DFT results

| formula | space group | case | functional | remark | result | experiment |
|---|---|---|---|---|---|---|
| La₃CuO₂S₃ | Pnma | on the r2SCAN structure | an optimally tuned hybrid with spin-orbit coupling | - | calculated minimum direct band gap 2.22 eV | - |
| C14 ScOs₂ | - | - | rev-vdW-DF2 | - | length of lattice vector a 5.195 angstrom; length of lattice vector c 8.488 angstrom | a = 5.179, c = 8.484 Å (C14) |
| Bi₄Ge₃O₁₂ (bismuth orthogermanate) | I4̄3d | - | HSEsol | - | E_f -1.53 eV per atom | - |
| Na₂WO₄ (sodium wolframate) | Fd3̄m | - | PBE+U | of the electrons alone, at long wavelengths | refractive index (RI) 1.67; n_max − n_min 0.000 | refractive index 1.679 (powder, at 589 nm, grain immersion) |